[DFT-PBE] ordered Ta0.75Nb0.25Bi (space group C2, no. 5): mean distance from Nb to its 6 nearest neighbours = 2.888 Å, mean distance from Ta to its 6 nearest neighbours = 2.889 Å
[RPBE] CoNiBr4 (space group P2/m), sheet, 2 layers: electron affinity = 5.38 eV
[PBE+D3(BJ)] CuPt-ordered In0.5Al0.5P (space group R3m, no. 160), (11-20) surface, film thickness 8.0 Å: ionization potential = 5.45 eV
[PBE+D3(BJ)] 4H-silicon carbide (space group P63mc, no. 186), (10-10) surface, film thickness: 10.7 Å, termination: H: electron affinity = 2.44 eV
[DFT (LDA)] InGaAlAs3 (space group Imm2, no. 44), (010) surface, film thickness 8.2 Å: electron affinity = 4.12 eV
[r2SCAN+D3(BJ)-ATM] ZrHf3O8 (space group Cmmm), (100) surface, 6.8 Å film: theoretical band gap = 4.56 eV
[DFT-PBEsol] GeSiO4 (space group P-421m), (100) surface, 8.6 Å film: mean distance to the nearest neighbour = 1.770 Å, distance between the film's outermost nuclei = 8.383 Å, shortest distance between two atoms = 1.707 Å
[rev-vdW-DF2] Sc2Ge2S5 (space group P-3m1, no. 164), two-dimensional crystal, 2 layers thick: cleavage energy = 0.29 J/m2
[PBE+D3(BJ)] TaSnS4 (space group P2/m, no. 10), neutral missing S atom (v_S) (next to 2 Sn and 1 Ta), 24-atom supercell: mean outward shift of the defect site's first shell of neighbours = 0.038 Å, largest shift of a host atom = 0.459 Å
[DFT-PBEsol] CaC2-type lanthanum dicarbide, (110) surface, film thickness 8.3 Å: mean distance to the nearest neighbour = 1.738 Å, distance between the film's outermost nuclei = 5.598 Å, shortest distance between two atoms = 1.287 Å
[DFT (LDA)] ordered Mg0.75Zn0.25O (space group Pm-3m, no. 221), N-for-O substitution (N_O) (next to 4 Mg and 2 Zn), 6.25% N-doped (remark: doubtful): net spin moment of the cell = 0.304 μB, largest spin moment on one atom = 0.129 μB
[r2SCAN+rVV10] ordered GaTe0.5Se0.5 (space group R3m, no. 160), two-dimensional crystal, 2 layers thick (remark: doubtful): electron affinity = 4.42 eV
[DFT-HSE06] β-silicon nitride, (0001) surface, film thickness 7.3 Å: theoretical smallest direct gap = 3.278 eV [experiment: bulk Si3N4 (Fd-3m): band gap 4.85 eV (powder, soft X-ray emission and absorption)]
[DFT-PBE] w-BN (space group P63mc), (11-20) surface, 6.4 Å film: electron affinity = 2.86 eV [experiment: BN (cubic, F-43m): electron affinity -0.3 eV]
[DFT-PBEsol] BiSbSeTe2 (space group C2/m, no. 12), two-dimensional crystal, 2 layers thick: electron affinity = 4.57 eV
[revPBE+D3] Ga4Al4As3Sb5 (space group P1, no. 1): theoretical gap between filled and empty levels = 0.048 eV
[DFT-PBE] KAg3 (space group Pm-3m, no. 221) (remark: doubtful: the cell and its end members may not have kept one structure): energy of mixing from K and Ag in the Fm-3m structure = 269.2 meV/atom
[DFT-PBE] ordered Ge0.75Sn0.25 (space group P3m1, no. 156), Al-for-Ge substitution (Al_Ge) (next to 1 Ge and 3 Sn), 1 out of 27: substitution energy = 0.32 eV
[DFT-PBEsol] B2 cobalt aluminide (space group Pm-3m, no. 221), (110) surface, film thickness 8.0 Å: density of states within about 0.2 eV of the Fermi level = 0.715 states/eV per atom
[r2SCAN+D3(BJ)] HfTaSe3Te (space group Pm, no. 6): density of states within about 0.4 eV of the Fermi level = 0.399 states/eV per atom
[PET-OMAD-S (machine-learned potential)] Li4ZnCd3As4 (space group P-43m, no. 215): shear modulus (Hill average) = 32.79 GPa, Young's modulus (Hill average) = 81.24 GPa, highest zone-centre vibration of the computed cell = 321.2 cm⁻¹, energy of mixing from LiCdAs and LiZnAs in the F-43m structure = 4.020 meV/atom, Poisson's ratio (Hill average) = 0.239, longitudinal speed of sound in a polycrystal = 4.278 km/s
[SevenNet-l3i5 (machine-learned potential)] GaAlSb2 (space group P3m1), (11-20) surface, 11.0 Å film: surface energy = 0.43 J/m2
[DFT-r2SCAN] cubic Laves phase HfZn2, Nb-for-Hf substitution (Nb_Hf), 1 out of 8: lattice constant a = 7.257 Å, mean distance from the doped site to its 16 nearest neighbours = 3.019 Å, change in volume per atom = -1.057 %
[DFT-PBE] Cr2Tl (space group I4/mmm, no. 139), (100) surface, film thickness 7.6 Å (remark: doubtful): density of states within about 0.2 eV of the Fermi level = 0.866 states/eV per atom